Simulation summary

DFT-r2SCAN run on CN2Nb3 in No. 71 finished: V/N = 11 Å^3/atom
PET-OMAD-S (machine-learned potential) run on PdTa5 in No. 123 finished: V/N = 17 Å^3/atom
MACE-MPA-0 (machine-learned potential) run on O6PtSrTe in No. 149 finished: V/N = 15 Å^3/atom
DFT-r2SCAN run on SnPb3 in I-42d finished: V/N = 31 Å^3/atom
DFT-PBEsol run on ordered Mg0.2Hg0.8Se in No. 119 finished: V/N = 28 Å^3/atom
DFT-PBEsol run on Al3La4O12Y in No. 2 finished: V/N = 12 Å^3/atom
SevenNet-0 (machine-learned potential) run on O4PbSr3 in No. 221 finished: V/N = 18 Å^3/atom
DFT-r2SCAN run on GePt2Y in No. 62 finished: V/N = 18 Å^3/atom
r²SCAN+D3(BJ) run on NbO5V in No. 11 finished: V/N = 12 Å^3/atom
DFT-r2SCAN run on ordered Ga0.75Al0.25As in No. 42 finished: V/N = 23 Å^3/atom
EAM (force field) run on Ag7Cu3 in P4/mmm finished: V/N = 15 Å^3/atom
PET-OMat-S (machine-learned potential) run on Co12TaW2 in No. 87 finished: V/N = 12 Å^3/atom
DFT-PBEsol run on TiSiGe in Pm finished: V/N = 15 Å^3/atom
HSE06+D3 run on Bi2Se3 (bismuth(III) selenide) in No. 164 finished: V/N = 30 Å^3/atom; vs experiment: Bi2Se3 (R-3m): volume 28.38 Å³/atom (diffraction)
DFT-PBEsol run on PbSnTe2 in P4/mmm finished: V/N = 32 Å^3/atom
DFT-PBEsol run on Au4CaP2 in No. 136 finished: V/N = 19 Å^3/atom